Calculated properties

## Tl4Au6S5 (P31m)
PBE results
remark: doubtful
directionally averaged hole effective mass (harmonic mean): 1.637 m_e

## Pb3LaTa3O12 (R3m)
WC results
remark: doubtful: it includes the strain energy of another functional's geometry
formation energy from the elements: -2.4 eV per atom

## ordered MoSe0.25Te1.75 (P3m1)
optB88-vdW results
remark: doubtful: it includes the strain energy of another functional's geometry
formation energy from the elements: -0.2 eV per atom

## HfSnS4 (P3m1)
r2SCAN+D3(BJ) results
electron band mass: 0.57 m_e

## MgPb2S2Se (Imm2)
PBEsol results
remark: doubtful
directionally averaged hole effective mass (harmonic mean): 0.262 m_e

## BiSbSe3, two-dimensional crystal, +1.5% in-plane biaxial strain
PBEsol results
lowest zone-centre optic mode frequency (negative when imaginary): 45.10 1/cm

## Al2Cu (I4/mmm), under 6 GPa pressure
PBEsol results
volume: 14 Å3/atom
measured: Al2Cu (I4/mcm) at ambient pressure: volume 14.96 Å³/atom (diffraction)

## Pb2NbSnO6 (P4/mmm)
PBE results
lattice parameter a: 4.133 Å
c: 8.276 Å
mass density: 8.480 g/cc
average nearest-neighbor distance: 2.206 Å

## wurtzite gallium arsenide, under 0.5 GPa pressure
PBE results
remark: doubtful: the gap is so narrow that the bands may be inverted
electron band mass: 0.02 m_e
measured: GaAs (zinc blende, F-43m) at ambient pressure: electron mass 0.067 m_e (literature value)

## CdZn3STe3 (Pm), -1% biaxial strain in the (001) plane
PBE results
lattice parameter a: 10.18 Å
b-axis lattice constant: 4.272 Å
c: 10.40 Å
mass density: 5.319 g/cc
average nearest-neighbor distance: 2.556 Å
shortest Te–X distance (X in the first shell): 2.638 Å

## Ag2TaNbO6 (R3), +3% biaxial strain in the (0001) plane
PBE results
energy relative to the unstrained structure: 14.88 meV/atom
half-trace of the in-plane stress tensor (compression negative): 6.000 GPa

## In2Ga2Se3Te (Cm)
PBE results
calculated smallest direct gap: 0.329 eV